With PBEsol+U, we obtain for Ba4AlFeNb2O12 [Amm2] (+1.5% uniaxial strain along [010]) a largest spin moment on one atom of 4.220 μB.
Calculations on perovskite potassium nickel trifluoride with PBE yield a largest spin moment on one atom of 1.575 μB. In the lab, it shows an ordered moment of 1.9 μB (perovskite, for Ni, neutron diffraction).
Calculations on cubic Ba$_{3}$Co$_{4}$Sn$_{4}$ [I$\bar{4}$3m, no. 217] with PBE yield a largest spin moment on one atom of 0.010 μB.
With HSE06, we obtain for a sheet of Cr$_{3}$CoS$_{4}$Br$_{4}$ (+2.4% uniaxial strain along a shortest lattice vector, other dimensions held) a largest spin moment on one atom of 3.021 μB.
Calculations on theophrastite (H$_{2}$NiO$_{2}$) with HSE06 yield a largest spin moment on one atom of 1.732 μB. In the lab, it shows an ordered moment of 2 μB (beta, brucite type, powder, for Ni, neutron diffraction).
With PBE, we obtain for a sheet of CrSBr (chromium sulfide bromide) (-2.4% uniaxial strain in its plane, at right angles to a shortest lattice vector) a largest spin moment on one atom of 2.909 μB, an energy relative to the unstrained cell of 5.783 meV/atom and a uniaxial stress, positive in tension of -2.769 N/m.
Calculations on CeZn5 [P6/mmm] with RPBE+D3 yield a largest spin moment on one atom of 0.677 μB.
With r2SCAN, we obtain for triclinic Cd$_{2}$V$_{3}$NiO$_{8}$ [P$\bar{1}$, no. 2] a largest spin moment on one atom of 1.810 μB.
With r²SCAN+rVV10, we obtain for trigonal MnAs$_{2}$O$_{6}$ [P$\bar{3}$1m, no. 162] (-2.4% uniaxial strain along [11-20]) a largest spin moment on one atom of 4.582 μB.
Calculations on rhombohedral MnO (manganese(II) oxide) [R$\bar{3}$m, no. 166] with PBEsol yield a largest spin moment on one atom of 4.250 μB. Experiment gives it an ordered moment of 4.7 μB (NaCl type, rhombohedrally distorted, for Mn).
With PBEsol+U, we obtain for CrVO4 [P-421m] a largest spin moment on one atom of 2.786 μB. Experiment gives CrVO4 (Cmcm) an ordered moment of 2.1 μB (powder, for Cr, 4.2 K, low-resolution neutron diffraction).
With PBE+U, we obtain for rhombohedral AgFeHf$_{2}$O$_{6}$ [R3, no. 146] a largest spin moment on one atom of 4.295 μB.
With r2SCAN, we obtain for tetragonal V$_{2}$ReO$_{6}$ [P4$_{2}$/mnm, no. 136] a largest spin moment on one atom of 1.780 μB.
Calculations on MgNiCr3O8 [P21] with r2SCAN yield a largest spin moment on one atom of 2.320 μB.
With r2SCAN, we obtain for cubic Ba$_{2}$GaVO$_{6}$ [Fm$\bar{3}$m, no. 225] a largest spin moment on one atom of 0.000 μB.
With r2SCAN, we obtain for MgNiSiO$_{4}$ olivine a largest spin moment on one atom of 1.700 μB.